Computed values

| formula | space group | case | method | remark | result | experiment |
|---|---|---|---|---|---|---|
| hexagonal holmium diboride | P6/mmm | - | r2SCAN+D4 | - | V/N 11.8 Å^3/atom | volume = 11.85 Å³/atom (diffraction) |
| chalcopyrite manganese germanium diarsenide | - | - | r2SCAN+D3 | - | formation energy per atom -0.20 eV atom⁻¹ | - |
| NdVO4 | I41/amd | - | vdW-DF2 | 4f levels left out | calculated minimum direct band gap 2.76 eV | optical gap = 3.72 eV (zircon, single crystal, 298 K, UV-vis absorption) |
| fluorite terbium(IV) oxide | - | explicit 4f valence electrons | r2SCANh | in its own antiferromagnetic order | net magnetic moment μ 0.00 μ_B/atom | - |
| Heusler Ni2VSn | Fm-3m | - | LDA | - | a 5.900 Å | a = 6.04 Å (L2_1) |
| cubic In2Au | Fm-3m | - | PBEsol, at 300 K with vibrations, on the crystal relaxed again in that | - | V/N 23.7 Å^3/atom | volume = 22.91 Å³/atom (diffraction) |
| alpha-alane (aluminium hydride) | - | - | HSE06 | - | calculated minimum direct band gap 3.64 eV | optical gap = 3.72 eV (powder, UV-vis diffuse reflectance absorption edge) |
| cubic aluminium antimonide | - | - | r2SCAN-L | - | a 6.177 Å | a = 6.13 Å (zincblende, 293 K) |